Crystal & Space group & Case & Theory & Atomic volume [Å³ per atom] & observed \\
\hline
Cu$_2$InSn & P4/mmm & - & GGA-PBEsol & 18 & - \\
ZrO2 & P42/nmc & - & MACE-MPA-0 (machine-learned potential) & 12 & volume 11.13 Å³/atom (diffraction) \\
monoclinic LiYO$_2$ & P2$_1$/c & ε$_{biax}$ = -1.2% in the (001) plane & GGA-PBE & 13 & unstrained LiYO2 (P21/c): volume 12.87 Å³/atom (diffraction) \\
ordered Cd$_{0.4}$Hg$_{0.4}$Zn$_{0.2}$Se & Imm2 & - & PET-OMat-S (machine-learned potential) & 29 & - \\
IrCo3Si4 & R3 & +2% uniaxial strain along [0001] & r²SCAN & 11 & - \\
Ni$_3$Sn$_2$Bi$_2$ & Cm & - & GGA-PBE & 20 & - \\
hexagonal close-packed Pd & - & ε$_{biax}$ = +2% in the (10$\bar{1}$0) plane & rev-vdW-DF2 & 16 & unstrained Pd (Fm-3m): volume 14.75 Å³/atom (diffraction) \\
Pb$_3$S$_2$Se & I4/mmm & +1.5% uniaxial strain parallel to [001] & GGA-PBEsol & 27 & - \\
ordered PdIn$_{1.5}$Al$_{0.5}$ & Cmmm & - & AM05 & 21 & - \\
PdNi$_3$ & Cmmm & -0.5% uniaxial strain parallel to [001] & MACE-MPA-0 (machine-learned potential) & 12 & - \\
ZnSbBiO & P4/nmm & at p = 3 GPa & GGA-PBEsol & 19 & - \\
KLaHfTiO$_6$ & F$\bar{4}$3m & - & PET-OMAD-S (machine-learned potential) & 13 & - \\